Simulation summary

Calculations on orthorhombic TiVO4 (No. 65) (ε_biax = -2.4% in the (100) plane) with r2SCAN meta-GGA yield a net magnetic moment of 0.2 μB per atom. Calculations on orthorhombic HfTa2TiO8 (No. 35) with DFT (PBEsol) yield a net magnetic moment of 0.1 μB per atom. Calculations on Fe5PtNi4 (P4/mmm) with DFT-LDA yield a net magnetic moment of 1.6 μB per atom. Calculations on monoclinic Sr5V2SbO10 (No. 8) with r2SCAN meta-GGA yield a net magnetic moment of 0.2 μB per atom. Calculations on tetragonal NaMnBi (No. 129) with DFT (PBE) yield a net magnetic moment of 0.0 μB per atom. Calculations on Na2LiNi3O6 (P-1) (-4.5% biaxial strain in the (010) plane, other dimensions held) with RPBE yield a net magnetic moment of 0.2 μB per atom. With DFT (PBEsol), we obtain for L10 NiFe (P4/mmm) (at 6 GPa) a net magnetic moment of 1.5 μB per atom. Experiment gives Fe0.5Ni0.5 (alloy, Fm-3m) at ambient pressure a saturation moment per atom of 1.69 μB (experimental value quoted from Swartzendruber et al.). With DFT-LDA, we obtain for monoclinic CoNiAl (No. 8) a net magnetic moment of 0.1 μB per atom. Calculations on monoclinic VPt2Se4Te2 (No. 12) with DFT (PBE) yield a net magnetic moment of 0.2 μB per atom. With DFT (PBEsol), we obtain for tetragonal MgNd2Cu2 (No. 127) a net magnetic moment of 1.5 μB per atom. With revTPSS, we obtain for tetragonal AgCo2Ni (No. 99) a net magnetic moment of 1.0 μB per atom. Calculations on Cd2Mn2SeTe3 (Cm) (+4.5% biaxial strain in the (001) plane, other dimensions held) with DFT-LDA yield a net magnetic moment of 1.2 μB per atom. Calculations on trigonal Mn2PI (No. 156) with LDA (VWN) yield a net magnetic moment of 0.0 μB per atom. With DFT-LDA, we obtain for orthorhombic MnFePt2 (No. 47) (under uniaxial strain of +1.6% in the [010] direction) a net magnetic moment of 0.0 μB per atom. With AM05, we obtain for KLaRu2O6 (P4/mmm) (remark: doubtful) a net magnetic moment of 0.0 μB per atom. Calculations on tetragonal SrCo2As2 (No. 139) ([001]–[110] shear strain: +6.75%) with DFT (PBEsol) yield a net magnetic moment of 0.2 μB per atom. With DFT (PBEsol), we obtain for tetragonal PdNi6Al (No. 123) (ε_biax = +1.6% in the (001) plane) a net magnetic moment of 0.3 μB per atom. With AM05, we obtain for trigonal CoNi5O6 (No. 164) (ε_biax = +1.2% in the (0001) plane) a net magnetic moment of 0.1 μB per atom. Calculations on tetragonal BaFe2HfO6 (No. 123) (in the BaAl2HfO6 lattice) with DFT-LDA (remark: doubtful) yield a net magnetic moment of 0.4 μB per atom. Calculations on monoclinic FeCl2 (No. 12) (in the MnCl2 lattice) with revPBE yield a net magnetic moment of 0.0 μB per atom. As measured, unstrained FeCl2 (R-3m) has a saturation moment per atom of 1.467 μB (single crystal, in a saturating field, 4.2 K, saturation magnetisation above the metamagnetic transition). Calculations on Mn2AsCl (P4mm) (+2.4% biaxial strain in the (001) plane, other dimensions held) with DFT-LDA yield a net magnetic moment of 0.0 μB per atom. Calculations on rhombohedral Co2OS (No. 166) (FM) with DFT (PBEsol) yield a net magnetic moment of 0.6 μB per atom. With HSE06 hybrid DFT, we obtain for orthorhombic Ba2MnVO6 (No. 25) a net magnetic moment of 0.3 μB per atom. Calculations on rhombohedral NiPt (No. 166) (uniaxial [0001] strain of +2.4%, laterally clamped) with DFT (PBEsol) yield a net magnetic moment of 0.5 μB per atom. In the lab, unstrained NiPt (disordered, Fm-3m) shows a saturation moment per atom of 0.25 μB (disordered, vibrating sample magnetometer). With rev-vdW-DF2, we obtain for ZnFeSe2 (P-4m2) (on the lattice of MnFeSe2) a net magnetic moment of 0.7 μB per atom. With DFT (PBE), we obtain for CoZnVGe2 (Pmma) a net magnetic moment of 0.0 μB per atom. With DFT (PBE), we obtain for cubic Y11OsFe3 (No. 225) a net magnetic moment of 0.2 μB per atom. With DFT (PBEsol), we obtain for orthorhombic MnPdPtNi (No. 47) (in the MnCoPtNi lattice) a net magnetic moment of 1.1 μB per atom. Calculations on MnFeSb (P-62m) (on the lattice of MnFeAs) with DFT (PBEsol) yield a net magnetic moment of 1.3 μB per atom. Calculations on LiCrF3 (P213) with revPBE yield a net magnetic moment of 0.8 μB per atom. Calculations on orthorhombic Cu2CoPtAl4 (No. 65) (ε_biax = -2% in the (100) plane) with DFT (PBEsol) yield a net magnetic moment of 0.0 μB per atom. With DFT (PBEsol), we obtain for hexagonal MnTe (No. 194) ([0001]–[1-100] shear strain: +1.5%) a net magnetic moment of 0.0 μB per atom.